Calculated properties

| Formula | Space group | System | Functional | Remark | Result | measured |
|---|---|---|---|---|---|---|
| tungsten trioxide | P-421m | under biaxial strain of +1% in the (110) plane | HSE06 | - | atomic volume 14 A^3/atom | unstrained WO3 (P21/c): volume = 13.22 Å³/atom (diffraction) |
| intermetallic Ta2FeCo2 | Immm | - | SevenNet-l3i5 (machine-learned potential) | - | bulk modulus B0 203 GPa | - |
| Sr2CuCrO3S | Pmmn | spins up-down-up-down | HSE06 | - | net spin moment 0.0 Bohr magnetons per atom | - |
| tantalum ruthenium silicide Ta2RuSi2 | P4/mbm | - | revTPSS | - | formation enthalpy -0.6 eV per atom | - |
| lutetium iron silicide LuFeSi | Pnma | - | r2SCAN | - | atomic volume 16 A^3/atom | - |
| intermetallic TlBi2 | P6/mmm | - | PBEsol+SOC | - | atomic volume 31 A^3/atom | - |
| intermetallic MgSc3Cu2 | P4/mmm | - | r2SCAN | - | D(E) averaged from about 0.2 eV below to about 0.2 eV above EF 0.626 states/eV per atom | - |
| nitrogen | Pa-3 | - | rev-vdW-DF2 | - | median photon energy of the optical transitions 11.09 eV | - |
| silver zirconium fluoride Ag7Zr6F31 | R-3 | uniaxial strain ∥ [11-20]: -0.5% | evGW0@r2SCAN | - | calculated bandgap energy 6.3 eV | - |
| intermetallic Mg3HfTi2Cu6 | Cmmm | - | r2SCAN | - | atomic volume 15 A^3/atom | - |
| SrSbS4 | P-1 | - | WC | - | calculated bandgap energy 0.4 eV | - |
| vanadium tungsten oxide VWO4 | Pmn21 | - | HISS | doubtful: it relaxed to a cell whose proportions differ from the given one's by over 8% | largest local magnetic moment (spin contribution) 1.628 Bohr magnetons | - |